First-principles data

Y<sub>2</sub>CaSe<sub>4</sub> (space group P2/m) by DFT-PBEsol -> mean Se–neighbor distance (4 nearest neighbors) 2.861 Å
NiPdCoMn (space group Pmmm) by DFT-PBE -> electronic density of states near the Fermi level (within about 0.4 eV) 1.150 states/eV per atom, electron spin polarization in an energy window around E<sub>F</sub> -27.52 %, modulus of rigidity (Hill average) 72.83 GPa, Young's modulus (Voigt–Reuss–Hill average) 188.3 GPa, largest single-site spin moment (m<sub>max</sub>) 3.355 μB
PbF<sub>2</sub> (space group R-3m), neutral missing lead atom (v<sub>Pb</sub>), Pb-rich chemical potentials, 24 atoms per supercell, biaxial ε<sub>∥</sub> = -3% in (111) by DFT-PBE (remark: doubtful: it includes the strain energy of another functional's geometry) -> energy of formation 5.03 eV
LaCuOSe (space group P4/nmm), (100) surface, 4.0 Å film by DFT-HSE06 -> electron affinity (EA) 2.47 eV
GaAl<sub>3</sub>N<sub>4</sub> (space group Pm-3m), neutral missing aluminum atom (v<sub>Al</sub>), 32-atom host supercell by PBE0 (remark: doubtful: the moment doesn't fit the electron count, so bands are partly filled on this k-mesh) -> theoretical maximum bandgap in the neighbourhood of the Fermi energy 2.919 eV, theoretical gap between the highest occupied and lowest unoccupied levels 0.000 eV, M<sub>tot</sub> per cell 1.247 μB, largest single-site spin moment (m<sub>max</sub>) 0.099 μB [lab value: GaAl3N4 (alloy, P63mc): band gap = 5.2 eV (film, doped, 295 K, photoluminescence)]
β-CdH<sub>2</sub>O<sub>2</sub>, freestanding sheet, 1-layer by rev-vdW-DF2 -> cleavage energy E<sub>cl</sub> 0.47 J/m^2
Ag<sub>2</sub>Na (space group Fd-3m), neutral missing sodium atom (v<sub>Na</sub>), Ag-rich case, periodic cell with 24 atoms by DFT-r2SCAN -> energy of formation 0.92 eV
Ag (space group Fm-3m), (001) surface, 8.3 Å film by DFT-PBE -> surface energy 0.83 J/m^2 [lab value: Ag (Fm-3m): mean surface energy = 1.1 J/m² (solid-vapour, at the melting point)]
AlIn<sub>2</sub>AsSb<sub>2</sub> (space group P3m1), (11-20)-oriented surface, thickness t = 8.8 Å by DFT-PBE -> electron affinity (EA) 3.73 eV
MnPt (space group P4/mmm) by DFT-r2SCAN (remark: not the ground state) -> magnetic moment 2.28 μB per atom
LiMgN (space group P42/mmc), (101) surface, 11.5 Å film by HSE06@PBE -> VBM depth below vacuum 4.05 eV
InSc<sub>3</sub>YN<sub>5</sub> (space group Cm) by PET-OMAD-S (machine-learned potential) -> average volume per atom 12.1 Å^3/atom
PbSiGe<sub>2</sub> (space group R3m) by DFT-PBEsol -> formation energy from the elements 0.23 eV atom⁻¹
Al<sub>2</sub>RbCsAs<sub>2</sub>O<sub>7</sub> (space group Imm2) by DFT-PBEsol (remark: doubtful) -> m<sub>h</sub>* (harmonic average over directions) 2.913 m_e
Al<sub>2</sub>AsN (space group Cm), (010)-oriented surface, thickness t = 8.9 Å by DFT-PBEsol -> VBM depth below vacuum 4.47 eV
Hf<sub>2</sub>SrBaO<sub>6</sub> (space group Fm-3m) by DFT-PBE -> volumetric mass density 7.675 g/cm^3, nearest-neighbor distance averaged over all atoms 2.266 Å, unit-cell edge length a 8.371 Å, mean Hf–neighbor distance (6 nearest neighbors) 2.093 Å
AlSb, thin film exposing the (11-20) face, ~11 Å thick, outermost Sb replaced by As by LAK -> VBM depth below vacuum 5.45 eV
CaP<sub>3</sub> (space group C2/m) by PET-OMAD-S (machine-learned potential) -> formation energy from the elements -0.68 eV atom⁻¹
wurtzite-derived MgGeN<sub>2</sub>, (100)-oriented surface, thickness t = 10.9 Å by WC -> theoretical lowest direct bandgap 1.508 eV [lab value: MgGeN2 (Pna21): band gap = 4.28 eV (film, optical transmittance)]
SnTiS4 (space group P-3m1) by DFT-PBEsol -> theoretical maximum bandgap in the neighbourhood of the Fermi energy 0.352 eV, theoretical gap between the highest occupied and lowest unoccupied levels 0.352 eV
Cd<sub>2</sub>SSe (space group R3m), (11-20)-oriented surface, thickness t = 8.4 Å by DFT-PBEsol -> nearest-neighbor distance averaged over all atoms 2.509 Å, slab thickness d between the centres of the outermost atoms 6.979 Å, minimum nearest-neighbour distance 2.464 Å
Pb<sub>6</sub>S<sub>5</sub>Se (space group C2/m) by DFT-PBEsol -> formation energy from the elements -0.55 eV atom⁻¹
MoHfN<sub>2</sub> (space group P3m1), tungsten substitutional on hafnium (W<sub>Hf</sub>), substituted fraction x = 1/9 by DFT-PBEsol -> electronic density of states near the Fermi level (within about 0.4 eV) 0.510 states/eV per atom
ZrHfO<sub>4</sub> (space group Pmmn), (010)-oriented surface, thickness t = 7.2 Å by HSE03 -> theoretical lowest direct bandgap 4.946 eV
Mg<sub>4</sub>CaSr (space group P6<sub>3</sub>mc) by DFT-PBEsol -> average volume per atom 29.0 Å^3/atom
VTa<sub>2</sub>Si<sub>6</sub> (space group C222), (001)-oriented surface, thickness t = 19.6 Å by vdW-DF -> vacuum work function 3.95 eV
lautite (CuAsS) (space group Pnma), Si substituting for As, 1 in 8 by DFT-r2SCAN -> unit-cell edge length a 11.30 Å, b-axis lattice constant 3.759 Å, unit-cell edge length c 5.389 Å, mean dopant-site bond length (CN = 4) 2.332 Å, relative change in volume per atom -1.009 %
Hf<sub>2</sub>P<sub>2</sub>S (space group P-3m1), (10-11)-oriented surface, thickness t = 12.4 Å by PET-OMat-S (machine-learned potential) -> surface energy -0.36 J/m^2
GeSi5 (space group Imm2), (100) surface, 5.8 Å film, hydrogen-capped by SCAN -> electron affinity (EA) 3.31 eV
rock-salt NaCl (space group Fm-3m), neutral lithium in an interstitial position (Li<sub>i</sub>), Na-rich case, periodic cell with 32 atoms by DFT-PBE (remark: doubtful: it includes the strain energy of another functional's geometry) -> energy of formation 2.32 eV
InCu3O2 (space group R-3m), (0001) surface, 6.5 Å film by DFT-PBEsol -> surface energy 0.11 J/m^2
H<sub>4</sub>AsF (space group P6<sub>3</sub>mc), selenium substitutional on fluorine (Se<sub>F</sub>), substituted fraction x = 1/6 by DFT-PBE -> ΔE<sub>sub</sub> 4.47 eV